Computed values

Q: What does SevenNet-l3i5 (machine-learned potential) give for AlGa2ScO6 (space group R3) (R3 order with 46% unlike pairs)?
A: The cell volume per atom is 10.1 Å^3/atom.

Q: What does MACE-MPA-0+D3(BJ) (machine-learned potential) give for ordered Zr0.5Hf0.5O2 (space group P2_1/c) (-2.25% uniaxial strain along [001], other dimensions held) (remark: without LO-TO splitting)?
A: The highest phonon wavenumber at q = 0 (without LO–TO splitting) is 780 cm⁻¹.

Q: What does r2SCAN meta-GGA give for MnCoFe6 (space group Pmm2) (remark: doubtful: it includes the strain energy of another functional's geometry)?
A: The enthalpy of formation is 0.60 eV/atom.

Task: estimate the GGA-PBEsol result for fluorite-type BaF2.
Answer: theoretical Eg 6.43 eV
When BaF2 (Fm-3m) is measured, the band gap is 10.5 eV.

Task: estimate the GGA-PBE result for AlGaO3 (space group Cm) (-1% biaxial strain in the (001) plane).
Answer: cell volume per atom 10.2 Å^3/atom

Task: estimate the MS2 result for BAlAsBi (space group R3m).
Answer: theoretical Eg 0.60 eV

Q: What does r2SCAN+D3(BJ) give for BiKO2 (space group R-3m)?
A: The electron effective mass m* is 0.36 m₀.

Q: What does DFT-LDA give for ZnCdNF (space group P3m1) (at 5 GPa)?
A: The electronic DOS in a window of about ±0.2 eV centered on the Fermi energy is 0.119 states/eV per atom.

Task: estimate the PBEsol+D3 result for Te-I (remark: without LO-TO splitting).
Answer: highest phonon wavenumber at q = 0 (without LO–TO splitting) 127 cm⁻¹
Measurements on Te (P3121) find a highest zone-centre phonon of 141.1 cm⁻¹ (hexagonal (trigonal) tellurium, Raman).

Q: What does PBE+U give for Fe3NdCa2O7 (space group Pmm2)?
A: The unit cell dimension a is 3.685 Å, the cell parameter along the b axis is 4.081 Å and the lattice constant c is 23.37 Å.

Q: What does GGA-PBE give for Ti2HfSi2 (space group I4/mmm)?
A: The unit cell dimension a is 3.793 Å, the lattice constant c is 11.51 Å, the mass density is 6.630 g cm⁻³, the average distance from each atom to its closest neighbor is 2.527 Å, the smallest first-neighbour distance of titanium is 2.567 Å and the maximum first-shell bond length around titanium is 2.682 Å.

Task: estimate the GGA-PBE result for PtCrTe4 (space group P2/m) (remark: doubtful: it includes the strain energy of another functional's geometry).
Answer: enthalpy of formation -0.34 eV/atom

Q: What does GGA-PBEsol give for GaCuSSe (space group Cc) (at 8 GPa)?
A: The electron effective mass m* is 0.11 m₀.

Task: estimate the HSE06 hybrid DFT result for a nanosheet of SnAs2Se4 (remark: doubtful: the step to a band edge, which was taken from another method's bands, may not hold here).
Answer: ionization potential 5.06 eV

Task: estimate the PET-MAD-S 1.6 (machine-learned potential) result for NaMgF3 (space group Pm-3m).
Answer: ΘD (elastic) 589.9 K

Task: estimate the r2SCAN+rVV10 result for Sn2AsBr (space group Amm2).
Answer: cell volume per atom 27.3 Å^3/atom

Task: estimate the DFT-LDA result for AlRu2Mo (space group Fm-3m).
Answer: softest optical mode frequency at q = 0 (negative if unstable) 152.5 cm⁻¹

Q: What does r2SCAN meta-GGA give for TiTaN2 (space group P4/mmm) (+1.6% biaxial strain in the (001) plane)?
A: The cell volume per atom is 10.4 Å^3/atom.

Task: estimate the r2SCAN meta-GGA result for cubic perovskite TiBaO3 (-0.8% uniaxial strain along [110]).
Answer: cell volume per atom 12.7 Å^3/atom
Experimentally, unstrained TiBaO3 (Pm-3m) has a volume of 12.86 Å³/atom (diffraction).

Q: What does GGA-PBEsol give for TaGe2 (space group P6222) (+3% uniaxial strain along [0001], other dimensions held) (remark: doubtful)?
A: The strain energy is 17.49 meV per atom.

Q: What does PBE+U give for Ni2BaB2O6 (space group I4/mcm)?
A: The unit cell dimension a is 9.235 Å and the lattice constant c is 7.283 Å.

Q: What does GGA-PBEsol give for MnCsF3 (space group Pm-3m) (on the lattice of RbMnF3)?
A: The arithmetic mean of the Voigt and Reuss shear moduli is 36.93 GPa, the E_Hill is 97.34 GPa, the maximum spin magnetic moment on a single atom is 4.097 μ_B, the polycrystalline Poisson's ratio ν (Hill average) is 0.318, the longitudinal wave velocity of the polycrystalline aggregate is 5.034 km s⁻¹ and the polycrystalline shear wave velocity is 2.600 km s⁻¹.
In experiments on unstrained MnCsF3 (Pm-3m), the ordered moment is 4.77 μB (for Mn, 10 K, neutron powder diffraction).

Q: What does GGA-PBEsol give for NbInO2S2 (space group P2_1) (-0.8% biaxial strain in the (001) plane)?
A: The maximum first-shell bond length around sulfur is 3.160 Å and the ε⊥ (normal to the (001) plane) is 0.430 %.

Task: estimate the MACE-MPA-0 (machine-learned potential) result for B2 AlRu (space group Pm-3m).
Answer: cell volume per atom 13.6 Å^3/atom
Experimentally, AlRu (Pm-3m) has a volume of 13.39 Å³/atom (diffraction).

Q: What does GGA-PBEsol give for TiHfN (space group Cmmm) (-2.4% uniaxial strain along [010])?
A: The maximum first-shell bond length around titanium is 2.101 Å and the average strain perpendicular to the loading direction is 0.565 %.

Q: What does rev-vdW-DF2 give for Ge2SbGaTe5 (space group P3m1) (+1% biaxial strain in the (0001) plane)?
A: The ε⊥ (normal to the (0001) plane) is -1.143 %.

Q: What does GGA-PBEsol give for zinc-blende ZnS (space group F-43m) (+2% biaxial strain in the (111) plane)?
A: The cell volume per atom is 19.8 Å^3/atom.
Experimentally, unstrained ZnS (F-43m) has a volume of 19.84 Å³/atom (diffraction).

Task: estimate the r2SCAN+D3(BJ) result for Se (space group Pm-3m).
Answer: mass density 5.982 g cm⁻³, average distance from each atom to its closest neighbor 2.799 Å, unit cell dimension a 2.799 Å and closest interatomic contact involving selenium 2.799 Å
As measured, Se (grey, P3121) has a density of 4810 kg/m³.

Task: estimate the GGA-PBE result for rhombohedral FeBiO3.
Answer: unit cell dimension a 5.619 Å, lattice constant c 14.01 Å, mass density 8.134 g cm⁻³, average distance from each atom to its closest neighbor 2.026 Å, smallest first-neighbour distance of oxygen 1.955 Å and maximum first-shell bond length around oxygen 2.489 Å
Experimentally, it has a = 5.582, c = 13.869 Å (rhombohedral distorted perovskite, 300 K, hexagonal setting, X-ray powder diffraction refinement) and a density of 8.33 g/cm³ (rhombohedral R3c, powder, X-ray density, XRD Rietveld).

Q: What does PET-OMat-S (machine-learned potential) give for Ga2YN3 (space group C2/c)?
A: The cell volume per atom is 11.7 Å^3/atom.

Task: estimate the HSE06@PBE result for PdCs2I6 (space group I4/mmm) (-0.5% biaxial strain in the (001) plane).
Answer: theoretical Eg 0.80 eV

Q: What does GGA-PBEsol give for VTiO4 (space group I-4m2) (+1.2% biaxial strain in the (110) plane)?
A: The ε⊥ (normal to the (110) plane) is -1.254 %.